Computed values

* Ag₈InAs₇Se₁₆ in P1̄, triclinic, treated as non-magnetic: r²SCANh volume 23.2 Å³ per atom
* Lu₃Tl in P6₃/mmc, hexagonal: r²SCAN volume 26.4 Å³ per atom
* Sc4SbS2 in Cmcm: r²SCAN shear modulus 48 GPa, Young's modulus 122 GPa
* CaCdO₂ in P4/mmm, tetragonal: HSE06 theoretical least direct gap 2.86 eV, theoretical band gap with spin-orbit coupling 1.82 eV [measured: Cd0.5Ca0.5O (alloy, Fm-3m): optical gap 2.83 eV]
* GdCrO3 in Pnma: r²SCAN+U density 7.63 g/cm³, energy above competing phases -76 meV/atom [measured: density 7.662 g/cm³ (perovskite, from unit-cell volume)]
* zinc telluride (ZnTe) in P6₄22, hexagonal, interstitial nickel (Niᵢ): r²SCAN+rVV10, against HSE06's band edges defect's donor level, below the conduction-band bottom 1.04 eV, defect's deepest level, from the nearer band edge 0.39 eV
* BiTa₃O₉ in P2₁/m, monoclinic, (101̄) surface plane: r²SCAN surface energy 0.81 J/m²
* HfTa₂N in P4/nmm, tetragonal, (110) surface plane: the study of adsorption in HSE06 (starting from r²SCAN's structures) adsorption energy of H by HSE06 -1.296 eV
* LaY3O6 in Ia-3: r²SCAN+rVV10 net magnetic moment 0.00 μB per atom
* FeB-type LaCu: RPBE (remark: −0.74 eV on another face) adsorption energy of H by RPBE -0.448 eV
* CuInSnS₄ in I4̄, tetragonal: r²SCAN+rVV10 net magnetic moment 0.00 μB per atom
* Er₂CO in R3̄m, rhombohedral: r²SCAN formation energy -2.03 eV per atom
* CoCrTeO₆ in P2₁2₁2, orthorhombic: r²SCAN+U+rVV10 net magnetic moment 0.00 μB per atom
* Nb₂Cu₃Ga in P6₃/mmc, hexagonal, (101̄0) surface plane: r²SCAN surface energy 2.08 J/m²
* Sc2GaTe in Cmcm: r²SCAN formation energy -1.02 eV per atom
* Mn2Co3Si in P-3m1, (10-12) surface, slab: large: r²SCAN adsorption energy of C by r2SCAN 1.31 eV, adsorption energy of CO by r2SCAN -2.45 eV, adsorption energy of C less that of CO by r2SCAN 3.76 eV
* Sr₁₆Ni₁₅CoO₄₈ in Cm, monoclinic: r²SCAN+U volume 12.1 Å³ per atom
* Mg₂ZrO₄ in C2/m, monoclinic, interstitial lithium (Liᵢ): r²SCAN, against HSE06's band edges defect's donor level, below the conduction-band bottom 1.07 eV, defect's deepest level, from the nearer band edge 1.07 eV
* YTiNi in P4/nmm, interstitial H: r²SCAN binding energy of one added H atom 0.80 eV, volume that one added H atom takes up 1.5 Å³, change of the cell's net moment with one H atom added 0.00 μB
* lanthanum dodecaboride (LaB₁₂) in Fm3̄m, cubic: r²SCAN bulk modulus 217 GPa
* CuNiCr2O8 in P-1: r²SCAN+U+rVV10 density 4.26 g/cm³, energy above competing phases -4 meV/atom
* FeNiPt₂ in P4/mmm, tetragonal: r²SCAN elongation of the equilibrium shape 1, flatness of the equilibrium shape 1.021, mean surface energy of the equilibrium shape 2.02 J/m², formation energy of a 5 nm particle -0.084 eV per atom, sphericity of the equilibrium shape 0.92
* ordered Al₂CTe₀.₁₂₅S₀.₈₇₅ in I4̄, tetragonal: r²SCANh formation energy -0.66 eV per atom
* Ni8ScB15O32 in P1: r²SCAN+U largest atomic moment 1.72 μB, magnetisation 0.00 T, lead of parallel spins over the best other order -6 meV per magnetic atom
* ordered AgInSe₁.₅S₀.₅ in C2, monoclinic: an optimally tuned hybrid (PBE-based) tuned share of exact exchange at short range 30.0 %, spread of the Wannier function that it's tuned on 2.53 Å²
* Er₂MgCu₂ in P4/mbm, tetragonal: r²SCAN formation energy -0.26 eV per atom
* InGaSnO5 in P2/m: r²SCAN formation energy -1.92 eV per atom
* ordered Mg₀.₂₅Cd₀.₅Zn₀.₂₅Se in I4̄2m, tetragonal, (102) surface plane: r²SCAN+rVV10 ionization potential 6.11 eV
* Nb3Te4S2 in C2/m: r²SCAN+D4 volume 25.1 Å³ per atom
* Sn₄(CO₃)Cl₆·H₂O in P2₁/m, monoclinic: r²SCAN+rVV10 net magnetic moment 0.00 μB per atom
* KSmS₂ in R3̄m, rhombohedral: HSE06 (remark: 4f levels left out) theoretical least direct gap 3.75 eV, theoretical band gap with spin-orbit coupling 3.09 eV
* ordered Cd₀.₅Zn₀.₅Te₀.₅Se₀.₅ in R3m, rhombohedral: r²SCAN+rVV10 formation energy -0.57 eV per atom